crystal; symmetry; case; functional; mean atomic volume [A^3/atom]; experiment
Al5PSb4; I-4; at 4.5 GPa; PET-MAD-S 1.6 (machine-learned potential); 25.6; -
Au1 C2 Hf4 Hg1; P-6m2; -; MS-B86bl; 16.6; -
Fe2 Hg1 Pd12 Zn1; I4/mmm; alternating spin-up and spin-down (101) planes; DFT-PBEsol; 14.5; -
Fe5B2Si; I4/mcm; -; MACE-MPA-0 (machine-learned potential); 9.6; -
Na2InBiI6; R3; -1% biaxial strain in the (0001) plane; CHGNet 0.3.0 (machine-learned potential); 43.5; -
Cd1 Hg1 Se2; P3m1; -; SevenNet-0 (machine-learned potential); 30.5; -
Au1 Rh8; I4/mmm; -; DFT-r2SCAN; 14.2; -
IrCoAl2; P4/mmm; -; PET-OMat-S (machine-learned potential); 12.7; -
Bi1 Sb1 Se3; P21/m; -; DFT-r2SCAN; 30.7; -
Au6 Cu5; Immm; -; DFT-r2SCAN; 15.3; -
Ga1 Mn1 Ni6; P4/mmm; [001] axis strained uniaxially by -1.6%; SevenNet-0 (machine-learned potential); 11.2; -
Pt1 S6 Zr2; C2/m; at 6 GPa; rVV10; 19.4; -
CrB-type tantalum monoboride; -; -; DFT-r2SCAN; 11.3; volume 11.21 Å³/atom (diffraction)
B1 H5 I1 N1; Cmc21; -; HSE06+D3; 12.8; -
Er1 O8 P2 Sc1; I-4m2; -; SevenNet-0 (machine-learned potential); 11.4; -
Pb3 Se1 Te2; P-3m1; -; DFT-PBEsol; 31.7; -